wurtzite-stannite Cu2ZnGeS4: theory against experiment

Direct gap. Calculations give 4.74 eV with CAM-B3LYP, 0.51 eV with LDA, 1.60 eV with mTASK, 0.90 eV with r2SCAN+rVV10, 1.99 eV with HSE06+D3, 0.53 eV with PBEsol, 0.52 eV with WC, 0.91 eV with r2SCAN, 0.89 eV with SCAN, 1.82 eV with HSE06, 0.39 eV with PBE, 1.41 eV with TASK, 1.75 eV with HSEsol and 1.67 eV with r2SCANh. Measurements give 2.38 eV (smallest direct gap, 300 K, electrolyte electroreflectance).

Band gap. Calculations give 1.82 eV with HSE06, 2.30 eV with HISS, 0.54 eV with rVV10, 0.91 eV with r2SCAN, 1.60 eV with mTASK, 4.74 eV with CAM-B3LYP, 1.91 eV with an optimally tuned hybrid with spin-orbit coupling, 0.51 eV with LDA, 0.50 eV with PBEsol, 1.67 eV with r2SCANh, 0.39 eV with PBE, 0.93 eV with r2SCAN+rVV10, 0.89 eV with SCAN and 1.40 eV with TASK. In the lab it is 2.07 eV (wurtz-stannite, indirect, E parallel to a, extrapolated to 0 K, polarised optical absorption), 2.25 eV (wurtz-stannite, direct), 2.1 eV (orthorhombic) and 2.0 eV (orthorhombic).

Density. Calculations give 4.27 g/cm³ with PBE, 4.5 g/cm³ with HSE06+D3, 4.46 g/cm³ with r2SCAN+rVV10, 4.31 g/cm³ with HSE06, 4.488 g/cm³ with PBEsol, 4.41 g/cm³ with r2SCAN and 4.4 g/cm³ with r2SCANh. In the lab it is 4.34 g/cm³ (orthorhombic).